Computed values

Q: What does PBEsol+DMFT give for a neutral Co vacancy (10-fold site) in CaCo6Sb4 (P-6m2) (33-atom cell)?
A: The largest lasting moment of a d shell in the paramagnet is 0.509 μB and the largest instantaneous moment of a d shell is 1.469 μB.

Q: What does N12 give for Bi substituting for Si in sillimanite (Al2SiO5) (Pnma) (1 in 4)?
A: The computed widest gap near the Fermi level is 3.264 eV and the computed gap between filled and empty levels is 0.388 eV.
Measurements on undoped Al2SiO5 (Pnma) find a band gap of 9.1 eV (single crystal, XPS valence edge plus core-level electron energy loss onset).

Task: estimate the PBEsol result for Zr substituting for Y in YPdZn4 (F-43m) (1 in 4).
Answer: density of states within about 0.4 eV of the Fermi level 0.550 states/eV per atom

Task: estimate the SOGGA result for a neutral Te vacancy (VTe) in AuAsTe (Pnma) (cell size N_atoms = 24).
Answer: density of states within about 0.4 eV of the Fermi level 0.361 states/eV per atom

Q: What does GAM give for neutral Sn on the Au site (SnAu) in AuCu4Sn3 (Pmm2) (32-atom host supercell, chemical potentials taken from the elemental phases) (remark: doubtful: it includes the strain energy of another functional's geometry)?
A: The formation energy is -0.5 eV.

Task: estimate the HSE06 result for CuMoO4 (110) (Cmcm) (14.4 Å thick layer).
Answer: largest spin moment on one atom 0.995 μB

Task: estimate the PBEsol result for Cu substituting for Zn (5-fold site) in Sr2ScPt4Zn3 (C222) (1 in 9) (remark: doubtful: it relaxed to a cell whose proportions differ from the given one's by over 8%).
Answer: substitution energy 0.7 eV

Q: What does r²SCAN give for the (010) surface of V11Cr (Cmmm) (12.5 Å film)?
A: The surface energy is 2.7 J/m².